Simulation summary

According to HSE06, AlAu<sub>2</sub>Ag<sub>2</sub> in C2/m has a cell volume per atom of 17 Å^3/atom.
According to PBEsol, Ir<sub>2</sub>HfIn in I4/mmm has a cell volume per atom of 17 Å^3/atom.
At the PET-OMAD-S (machine-learned potential) level, InLuN<sub>2</sub> in I4<sub>1</sub>/amd shows a cell volume per atom of 13 Å^3/atom.
At the PBEsol level, AuLaO<sub>2</sub> in R-3m shows a cell volume per atom of 19 Å^3/atom.
According to HSE06, ordered Rb<sub>0.5</sub>Cs<sub>0.5</sub>ZnAs<sub>0.75</sub>P<sub>0.25</sub> in Cm has a cell volume per atom of 29 Å^3/atom.
According to revTPSS, LaZnGa in P4/nmm has a cell volume per atom of 22 Å^3/atom.
At the PBEsol level, PbMgSe<sub>2</sub> in P-3m1 shows a cell volume per atom of 25 Å^3/atom.
According to LDA+SOC, CdLi<sub>2</sub>I<sub>4</sub> in I-42m has a cell volume per atom of 33 Å^3/atom.
According to PBEsol, Mn<sub>6</sub>N in P-31m has a cell volume per atom of 10 Å^3/atom.
According to r²SCAN, CuKO in I4/mmm ((001)-plane biaxial strain: +3%) has a cell volume per atom of 20 Å^3/atom. Experimentally, unstrained CuKO (I4/mmm) has a volume of 19.82 Å³/atom (diffraction).
According to PET-MAD-S 1.6 (machine-learned potential), B19 PtMo (+1% [001] uniaxial strain) has a cell volume per atom of 15 Å^3/atom.
According to PET-MAD-S 1.6 (machine-learned potential), Hg<sub>2</sub>Cd<sub>4</sub>Se<sub>4</sub>TeS in Cm has a cell volume per atom of 29 Å^3/atom.
At the r²SCAN level, AlIrMo in Imma shows a cell volume per atom of 15 Å^3/atom.
At the HSE06 level, ordered Sn<sub>0.5</sub>Si<sub>0.5</sub>O<sub>2</sub> in I-4 (-2.4% [100] uniaxial strain) shows a cell volume per atom of 18 Å^3/atom.
According to r²SCAN, PbCs<sub>2</sub>Cl<sub>2</sub>At<sub>2</sub> in I4/mmm (+1% [110] uniaxial strain) has a cell volume per atom of 46 Å^3/atom.
At the HISS level, Zn<sub>2</sub>MgSr in R-3m shows a cell volume per atom of 26 Å^3/atom.
At the HSE06+D3(BJ) level, Ca<sub>2</sub>P in R-3m shows a cell volume per atom of 33 Å^3/atom.
According to HSE06, Pd<sub>4</sub>Mo in I4/m has a cell volume per atom of 15 Å^3/atom.
At the r²SCAN level, Ga<sub>2</sub>Al<sub>2</sub>P<sub>3</sub>Bi in P3m1 shows a cell volume per atom of 23 Å^3/atom.
According to r²SCAN, GaAlPBi in Pmm2 has a cell volume per atom of 26 Å^3/atom.
At the TM level, WSc<sub>2</sub>B<sub>6</sub> in P6/mmm shows a cell volume per atom of 9 Å^3/atom.
According to vdW-DF2, CuRhMo<sub>2</sub> in P4/mmm has a cell volume per atom of 15 Å^3/atom.
At the BEEF-vdW level, inverse Heusler SnRuMn<sub>2</sub> in F-43m ((111)-plane biaxial strain: -1.5%) shows a cell volume per atom of 15 Å^3/atom.
At the r²SCAN level, Nb<sub>2</sub>HfYGe<sub>2</sub> in P4mm shows a cell volume per atom of 20 Å^3/atom.